Calculated properties

* trigonal cesium lutetium zinc germanide Cs<sub>2</sub>Lu<sub>3</sub>Zn<sub>5</sub>Ge<sub>5</sub> (P3m1): DFT (r2SCAN) mean atomic volume 23.9 A^3/atom
* tetragonal intermetallic LiMnBi (P4/nmm): r²SCAN+rVV10 electron effective mass for density of states calculations 3.05 mₑ, smallest principal value of the conduction-band effective mass tensor 1.25 mₑ, m*<sub>e</sub> along the heaviest axis 1.88 mₑ, splitting between the lowest and next conduction bands at the conduction band minimum 0.00 eV, hole DOS mass 1.67 mₑ, lowest hole effective mass in any crystal direction 0.62 mₑ
* rhombohedral sodium cadmium antimonide Na<sub>4</sub>CdSb<sub>2</sub> (R-3m): DFT (r2SCAN) ε<sub>∞</sub> 6.12
* hexagonal intermetallic SrCu (P6<sub>3</sub>/mmc): DFT (r2SCAN) solar absorptance of a flat surface 34 %, negative of the ratio of the real to the imaginary part of the permittivity at 633 nm 1.46, reflectance at 633 nm 70 %, visible light transmittance of a film 10 nm thick 56 %
* hexagonal LaSBr (P-62m): DFT (r2SCAN) ε<sub>∞</sub> 5.97, min ω<sub>opt</sub>(Γ) 62 cm^-1, highest optical phonon frequency for q → 0 including the nonanalytic term 296 cm^-1, mean polar phonon frequency 111 cm^-1
* vulcanite CuTe (Pmmn), no spin: r²SCAN+rVV10 ΔH<sub>f</sub> -0.07 eV/atom [expt.: CuTe (Pmmn): formation enthalpy -23.6 kJ/mol (powder, 298 K, emf)]
* orthorhombic Ge<sub>2</sub>SCl<sub>2</sub> (Cmcm), start: r²SCAN: derived from G0W0@r²SCAN calculated absolute deviation of the G₀W₀ quasiparticle gap from 1.7 eV 0.00 eV
* rhombohedral HfZrO<sub>2</sub>Se<sub>2</sub> (R3), gap: HSE06: the Bethe-Salpeter equation (on r²SCAN's bands) BSE binding energy of the lowest singlet exciton 0.167 eV, E(first non-dark singlet) − E(S<sub>1</sub>) 5 meV, singlet–triplet energy gap ΔE<sub>ST</sub> 15.9 meV